Computed values

When Sn3Si4C3 [R3m] (+1% biaxial strain in the (0001) plane) is calculated with PET-OMat-S (machine-learned potential), the volume is 18.3 A^3/atom.
When Se4O9 [R-3, rhombohedral] (-3% biaxial strain in (0001), no Poisson relaxation) is calculated with HSE06+D3(BJ), the computed direct band gap is 3.670 eV.
When Hf3VP4 [P3m1, trigonal] is calculated with SevenNet-l3i5 (machine-learned potential), the ΔEf is -1.14 eV/atom.
We ran HSE on ordered Sc0.25Ga0.25Al0.5N [Cmmm, orthorhombic] and found that its computed energy band gap is 3.48 eV.
We ran SevenNet-0 (machine-learned potential) on orthorhombic LaScO3 [Pnma] (-0.8% biaxial strain in the (001) plane) and found that its volume is 13.5 A^3/atom. When unstrained LaScO3 (Pnma) is measured, the volume is 13.31 Å³/atom (diffraction).
When Zr2CN [P4mm] is calculated with r²SCAN, the a-axis length is 3.287 Å, the unit cell dimension c is 13.95 Å, the crystallographic density Dx is 6.887 g/cm3 and the average distance from each atom to its closest neighbor is 2.302 Å.
We ran GGA-PBEsol on Rb6OTe2 [P-3m1, trigonal] (remark: doubtful) and found that its direction-averaged hole mass mh (harmonic mean) is 1.235 m₀.
When YPdZnSi2 [I-4m2, tetragonal] is calculated with r²SCAN, the phonon-limited in-plane resistivity ρab at 300 K is 12.02 μΩ·cm, the c-axis electron-phonon resistivity at 300 K is 13.41 μΩ·cm, the electron-phonon coupling parameter is 0.209 and the electron mean free path at 300 K is 17.00 nm.
When Sr2CuO3 (distrontium cuprate) [Immm, orthorhombic] (under biaxial strain of -1.2% in the (001) plane) is calculated with r²SCAN, the density of states within about 0.2 eV of the Fermi energy is 0.117 states/eV per atom, the strain energy per atom is 2.619 meV atom⁻¹ and the average in-plane stress (σxx + σyy)/2 (tensile > 0) is -2.479 GPa.
We ran LDA on CrC2 [P6/mmm] (on the lattice of CrB2) and found that its computed energy band gap is 0.00 eV.
When NiRh2 [Immm, orthorhombic] (in the unit cell of IrRh2) is calculated with LDA, the computed energy band gap is 0.00 eV.
We ran HSE on ordered Y3Al0.5Ga0.5N [Fm-3m, cubic] (sheared by +4.5% between the [110] and [001] axes) and found that its computed energy band gap is 0.00 eV.